Simulation summary

Ca2BiBr in R-3m, on the lattice of Ca2BiI by optB88-vdW => computed VBM–CBM gap 0.57 eV
Sr2Ag3In in Cm, under 3 GPa by HSEsol+SOC => computed VBM–CBM gap 0.00 eV
NaBiHf2O6 in Imm2, +2% [001] uniaxial strain, lateral dimensions fixed by LDA => computed VBM–CBM gap 3.11 eV
diindium trisulfide (In2S3) in R-3c, sheared by +4.5% between the [0001] and [1-100] axes by evGW0@r2SCAN => computed VBM–CBM gap 1.50 eV [experiment: unstrained In2S3 (I41/amd): band gap = 2.12 eV (powder, optical characterisation)]
GeZr2TiO8 in Cmm2, cell parameters taken from HfZr2TiO8 by SCAN => computed VBM–CBM gap 2.52 eV
Na2ThAs2 in P-3m1, +2.4% biaxial strain in the (11-20) plane by HSE => computed VBM–CBM gap 1.67 eV
InScGaB2N5 in Cm by evGW@r2SCAN => computed VBM–CBM gap 2.85 eV
InSnSb in P3m1, +1.5% uniaxial strain along [0001] by HSEsol+SOC => computed VBM–CBM gap 0.00 eV